HfTi2CN2 (P3m1, No. 156)
functional: PW91
calculated Eg: 0.00 eV

NaNbSe2 (P63/mmc, No. 194), ε_biax = +2.4% in the (0001) plane, all other strains zero
functional: PBE0@PBE
calculated Eg: 1.42 eV

wurtzite ZnTe
functional: PBE0@PBE
calculated Eg: 2.98 eV
experiment: ZnTe (P63mc): band gap = 2.3 eV (nanostructure, micro-photoluminescence of single nanowires at room temperature)

cubic perovskite CsCdF3
functional: GW (G0W0 from PBE)
calculated Eg: 6.08 eV

ordered CsPbBr1.5I1.5 (Pmmm, No. 47), under 0.5 GPa
functional: HSE06@PBE
calculated Eg: 1.53 eV
experiment: CsPbBr1.5I1.5 (alloy, Pnma): band gap = 2.17 eV (film, 295 K, optical absorption)

MoSn4S10 (P-3m1, No. 164), under 6 GPa
functional: r²SCAN+rVV10
calculated Eg: 0.00 eV

GeI4 (P-43m)
functional: hybrid DFT (HSE06)
calculated Eg: 1.93 eV

ordered HgAl1.5In0.5Se4 (C2, No. 5)
functional: mBJ
calculated Eg: 2.14 eV

ordered In0.5Ga0.5N (P3m1, No. 156)
functional: GW (G0W0 from PBE)
calculated Eg: 0.92 eV
experiment: In0.5Ga0.5N (alloy, wurtzite, P63mc): band gap = 1.75 eV (film, 295 K, optical absorption)

Rb2LiFeF6 (P-3m1)
functional: HSEsol
calculated Eg: 4.91 eV

AlB7N8 (P-6m2, No. 187)
functional: HSE06@PBE
calculated Eg: 5.12 eV

CrMn5GaGe (Amm2, No. 38), +5.4% [001]/[010] shear strain
functional: DFT (PBEsol)
remark: doubtful
calculated Eg: 0.00 eV

beta-K2Hg3Ge2S8, uniaxial [100] strain of +1.5%
functional: DFT (PBE)
calculated Eg: 1.53 eV
experiment: unstrained K2Hg3Ge2S8 (C2): band gap = 2.7 eV

ordered In0.5Ga0.5Te (I4cm, No. 108)
functional: SCAN
calculated Eg: 0.00 eV

In3Cu5O4 (Cm), -1% biaxial strain in the (010) plane
functional: DFT (PBEsol)
calculated Eg: 0.00 eV

ordered Sn0.5Ge0.5Si2N4 (Pm, No. 6), uniaxial [001] strain of +1.5%
functional: HSE06@PBE
calculated Eg: 4.16 eV

ordered Ta0.4Nb0.6P (P-6m2, No. 187)
functional: DFT (r2SCAN)
calculated Eg: 0.00 eV

Zr3CrN4 (Pm-3m, No. 221)
functional: DFT (PBE)
calculated Eg: 0.00 eV

LaAgO2 (R-3m, No. 166), under 10 GPa
functional: GW (G0W0 from PBE)
calculated Eg: 3.73 eV

CdSnO3 (Pnma, No. 62)
functional: HSE06@PBE
calculated Eg: 2.49 eV
experiment: optical gap = 3.0 eV (at an unstated temperature)

Na2LaYO4 (C2/m, No. 12), uniaxial [100] strain of -3%
functional: HSE06@PBE
calculated Eg: 5.64 eV

zinc-blende ZnO
functional: hybrid DFT (HSE06)
calculated Eg: 2.29 eV
experiment: band gap = 3.27 eV (zinc blende)

ordered InAs0.75Sb0.25 (Fmm2, No. 42)
functional: r²SCANh
calculated Eg: 0.49 eV

SnZnS2 (R3m)
functional: GLLB-SC
calculated Eg: 1.96 eV

CuSeO4 (Cmcm, No. 63)
functional: PBEsol+D3
calculated Eg: 0.00 eV

NaCl-type NaBr, uniaxial ε_[001] = +3%, ε⊥ = 0
functional: GW (G0W0 from PBE)
calculated Eg: 6.33 eV
experiment: unstrained NaBr (rock-salt, Fm-3m): band gap = 7.5 eV (approximate)

ordered Cd0.75Hg0.25Te (Pm, No. 6), uniaxial ε_[010] = +3%, ε⊥ = 0
functional: DFT (PBE)
remark: doubtful: the gap is so narrow that the bands may be crossed or inverted
calculated Eg: 0.14 eV
experiment: Cd0.75Hg0.25Te (alloy, F-43m): optical gap = 1.15 eV (film, electrodeposited as x = 0.72, annealed at 300 C with Hg loss, optical absorption)

GeBi3SbS7 (P3m1)
functional: rVV10
calculated Eg: 0.50 eV

ordered InP0.75As0.25 (Cm, No. 8)
functional: rSCAN
calculated Eg: 0.79 eV

SiO2 (P6222)
functional: DFT (PBE)
calculated Eg: 5.54 eV
experiment: SiO2 (phase not stated): band gap = 8.8 eV (approximate value)

Hf3CN2 (Fmmm, No. 69)
functional: DFT (PBE)
calculated Eg: 0.00 eV

CsSrBr3 (Cm, No. 8), constrained to the CsSrI3 lattice
functional: HSE06@PBE
remark: doubtful: the cells may differ in a second way, such as a distortion that only some of them made, so their differences needn't come from the stated change
calculated Eg: 4.98 eV